First-principles data

With r2SCAN meta-GGA, we obtain for CGeTi2 MAX phase (P6_3/mmc) a phonon-limited resistivity at 300 K of 18.4 μΩ cm. When it is measured, the resistivity is 30 μΩ cm (211 MAX phase, 300 K). Calculations on shandite Ni3S2Sn2 with DFT (PBEsol) yield a phonon-limited resistivity at 300 K of 41.8 μΩ cm. Measurements on it find a resistivity of 40 μΩ cm (polycrystal, 98% dense, 300 K, Linseis LSR3-800). With r2SCAN meta-GGA, we obtain for FHLi4Pd2 (P-6m2) a phonon-limited resistivity at 300 K of 5.3 μΩ cm. With r2SCAN meta-GGA, we obtain for AuH4Li4Pt3 (P4/mmm) a phonon-limited resistivity at 300 K of 3.8 μΩ cm. Calculations on SrCuGe (P-6m2) with r2SCAN meta-GGA yield a phonon-limited resistivity at 300 K of 22.7 μΩ cm. Calculations on In2Ni3Tl (P6/mmm) with r2SCAN meta-GGA yield a phonon-limited resistivity at 300 K of 8.8 μΩ cm. With r2SCAN meta-GGA, we obtain for LiMgNiSb (F-43m) a phonon-limited resistivity at 300 K of 33.1 μΩ cm. With r2SCAN meta-GGA, we obtain for Al4CoScSi (P4/mmm) a phonon-limited resistivity at 300 K of 12.0 μΩ cm. Calculations on CNTi2 (R-3m) with DFT (PBEsol) yield a phonon-limited resistivity at 300 K of 11.8 μΩ cm. Calculations on Zr3N2 (Immm) with DFT (PBEsol) yield a phonon-limited resistivity at 300 K of 24.3 μΩ cm. Calculations on NbSiSb (P4/nmm) with r2SCAN meta-GGA yield a phonon-limited resistivity at 300 K of 18.8 μΩ cm. Calculations on SiTcY (P4/nmm) with DFT (PBEsol) yield a phonon-limited resistivity at 300 K of 54.3 μΩ cm. Calculations on AsSiTa (P4/nmm) with DFT (PBEsol) yield a phonon-limited resistivity at 300 K of 37.8 μΩ cm. When AsSiTa (P4/nmm) is measured, the resistivity is 398 μΩ cm (nanostructure, 725 nm, 300 K, four-terminal resistance). With DFT (PBEsol), we obtain for AsKRu (P4/nmm) a phonon-limited resistivity at 300 K of 28.5 μΩ cm. Calculations on AsGaHf2Te2 (P-4m2) with r2SCAN meta-GGA yield a phonon-limited resistivity at 300 K of 63.8 μΩ cm. With DFT (PBEsol), we obtain for Ti2MoTc (Fm-3m) a phonon-limited resistivity at 300 K of 15.1 μΩ cm. Calculations on WAl5 (P6322) with DFT (PBEsol) yield a phonon-limited resistivity at 300 K of 11.2 μΩ cm. With DFT (PBEsol), we obtain for Li2NNi (P-3m1) a phonon-limited resistivity at 300 K of 4.1 μΩ cm. With DFT (PBEsol), we obtain for AuHSiSr (P3m1) a phonon-limited resistivity at 300 K of 29.7 μΩ cm. With r2SCAN meta-GGA, we obtain for InRh2Zn (Fm-3m) a phonon-limited resistivity at 300 K of 3.6 μΩ cm. Calculations on PoTh (Pm-3m) with r2SCAN meta-GGA yield a phonon-limited resistivity at 300 K of 10.0 μΩ cm. With r2SCAN meta-GGA, we obtain for Al6Fe2NaSi3 (P6/mmm) a phonon-limited resistivity at 300 K of 21.7 μΩ cm. With r2SCAN meta-GGA, we obtain for Hg4Pd (Im-3m) a phonon-limited resistivity at 300 K of 25.9 μΩ cm. With DFT (PBEsol), we obtain for GeHLaRu (P4/nmm) a phonon-limited resistivity at 300 K of 50.0 μΩ cm.